When BiSI (Pnma) is measured, the optical gap is 1.56 eV (light polarised E parallel to c).
Q: What does HSE06@PBE give for bismuth sulfoiodide in Pnma, orthorhombic?
A: The calculated widest DOS gap near the Fermi level EF is 2.620 eV and the calculated energy separation between the highest filled and lowest empty states is 2.620 eV.

Task: estimate the PBE+D3 result for ordered AlP0.5As0.5 in P-4m2, tetragonal.
Answer: calculated widest DOS gap near the Fermi level EF 1.364 eV and calculated energy separation between the highest filled and lowest empty states 1.364 eV

In the lab, GaInO3 (β-Ga2O3 type, C2/m) shows a band gap of 3.3 eV (approximate).
Task: estimate the DFT (LDA) result for GaInO3 in R3, rhombohedral.
Answer: calculated widest DOS gap near the Fermi level EF 1.521 eV and calculated energy separation between the highest filled and lowest empty states 1.521 eV

Q: What does DFT-PBEsol give for Sb substituting for Se in CdSeO3 in Pnma (12.5% Sb)?
A: The calculated widest DOS gap near the Fermi level EF is 1.984 eV and the calculated energy separation between the highest filled and lowest empty states is 0.284 eV.

Q: What does PBE0 give for CdZn3SeSTe2 in Cm?
A: The calculated widest DOS gap near the Fermi level EF is 2.209 eV and the calculated energy separation between the highest filled and lowest empty states is 2.209 eV.

Q: What does PBE+D3 give for Zn substituting for Ga in Ga2AlAs3 in I-4m2 (1 in 10)?
A: The calculated widest DOS gap near the Fermi level EF is 0.633 eV and the calculated energy separation between the highest filled and lowest empty states is 0.000 eV.

In the lab, Ga2AlN3 (alloy, P63mc) shows a band gap of 4.09 eV (film, photoluminescence peak).
Q: What does HSE06@PBE give for Ga2AlN3 in I-4m2, tetragonal?
A: The calculated widest DOS gap near the Fermi level EF is 3.518 eV and the calculated energy separation between the highest filled and lowest empty states is 3.518 eV.

In the lab, undoped Ga0.5In0.5P (alloy, F-43m) shows a band gap of 1.9 eV (298 K, direct, disordered, lattice-matched to GaAs, spectroscopic ellipsometry).
Q: What does PBE+D3(BJ) give for a neutral In-on-P antisite (next to 3 Ga and 1 In) in InGaP2 in P3m1 (36-atom cell)?
A: The calculated widest DOS gap near the Fermi level EF is 0.352 eV and the calculated energy separation between the highest filled and lowest empty states is 0.000 eV.

In experiments on undoped KBe2BO3F2 (R32), the optical gap is 8.45 eV (UV absorption edge).
Task: estimate the HSE06@PBE result for the neutral beryllium vacancy (VBe) in KBe2BO3F2 in R32, rhombohedral (supercell of 36 atoms) (remark: doubtful).
Answer: calculated widest DOS gap near the Fermi level EF 4.082 eV

Experiment gives GeO2 (P42/mnm) a band gap of 4.68 eV (rutile).
Task: estimate the DFT (LDA) result for rutile germanium dioxide.
Answer: calculated widest DOS gap near the Fermi level EF 1.592 eV and calculated energy separation between the highest filled and lowest empty states 1.592 eV

Task: estimate the HSE03 result for the neutral titanium vacancy (VTi) in titanium orthosilicate in Cmmm, orthorhombic (supercell of 24 atoms).
Answer: calculated widest DOS gap near the Fermi level EF 1.903 eV, calculated energy separation between the highest filled and lowest empty states 0.000 eV and highest spin magnetic moment among all atomic sites 0.646 μ_B

Task: estimate the DFT-HSE06 result for ordered Al0.75Ga0.25P in P-43m, cubic.
Answer: calculated widest DOS gap near the Fermi level EF 2.352 eV and calculated energy separation between the highest filled and lowest empty states 2.352 eV

Task: estimate the HSE06@PBE result for oxygen-site nitrogen (NO) (next to 6 Mg) in ordered Mg0.75Zn0.25O in R-3m, rhombohedral (1 of 36 replaced).
Answer: calculated widest DOS gap near the Fermi level EF 2.154 eV, calculated energy separation between the highest filled and lowest empty states 1.898 eV, cell spin magnetic moment 1 μ_B and highest spin magnetic moment among all atomic sites 0.235 μ_B

Task: estimate the WC result for InAl3O6 in R3.
Answer: calculated widest DOS gap near the Fermi level EF 3.379 eV and calculated energy separation between the highest filled and lowest empty states 3.379 eV

Task: estimate the DFT-PBE result for zinc-site copper (CuZn) in ordered Mg0.6Zn0.4O in C2/m, monoclinic (1 of 6 replaced) (remark: doubtful).
Answer: calculated widest DOS gap near the Fermi level EF 1.085 eV

Q: What does DFT-PBE give for tetragonal perovskite lead titanate (+0.5% biaxial strain in the (001) plane)?
A: The calculated widest DOS gap near the Fermi level EF is 1.915 eV and the calculated energy separation between the highest filled and lowest empty states is 1.915 eV.

Q: What does DFT-PBE give for neutral antisite selenium on the lead sublattice (SePb) (site 2 of 6) in Pb6SSe3Te2 in Pm, monoclinic (supercell of 24 atoms)?
A: The calculated widest DOS gap near the Fermi level EF is 0.364 eV and the calculated energy separation between the highest filled and lowest empty states is 0.364 eV.

Task: estimate the DFT-PBEsol result for magnesium diselenite in Pbcn, orthorhombic.
Answer: calculated widest DOS gap near the Fermi level EF 3.005 eV and calculated energy separation between the highest filled and lowest empty states 3.005 eV

Q: What does DFT-PBEsol give for the neutral oxygen vacancy (VO) (4-fold site) in lanthanum yttrium oxide in P3m1, trigonal (supercell of 30 atoms)?
A: The calculated widest DOS gap near the Fermi level EF is 2.972 eV and the calculated energy separation between the highest filled and lowest empty states is 0.560 eV.

Q: What does DFT-HSE06 give for oxygen-site phosphorus (PO) (5-fold site) in RbNaH2O2 in Pm, monoclinic ((001) biaxial strain ε∥ = +1% (ordered-cell indexing), 1 of 12 sublattice sites) (remark: doubtful)?
A: The calculated widest DOS gap near the Fermi level EF is 1.698 eV.

Task: estimate the PBE+D3(BJ) result for the neutral selenium vacancy (VSe) (site 3 of 3) in Se5S in C2, monoclinic (supercell of 36 atoms).
Answer: calculated widest DOS gap near the Fermi level EF 0.403 eV and calculated energy separation between the highest filled and lowest empty states 0.000 eV

Q: What does DFT-PBE give for the neutral aluminum vacancy (VAl) (next to 4 P) in Al2GaP2As in P3m1, trigonal (supercell of 24 atoms) (remark: doubtful: the moment doesn't fit the electron count, so bands are partly filled on this k-mesh)?
A: The calculated widest DOS gap near the Fermi level EF is 1.106 eV and the calculated energy separation between the highest filled and lowest empty states is 0.000 eV.

Task: estimate the DFT-PBE result for the neutral cesium vacancy (VCs) in CsKTeCl6 in F-43m, cubic (supercell of 36 atoms).
Answer: calculated widest DOS gap near the Fermi level EF 2.635 eV and calculated energy separation between the highest filled and lowest empty states 0.000 eV

Task: estimate the DFT-PBEsol result for niobium-site tantalum (TaNb) in rhombohedral potassium niobate (1 of 7 replaced).
Answer: calculated widest DOS gap near the Fermi level EF 2.084 eV and calculated energy separation between the highest filled and lowest empty states 2.084 eV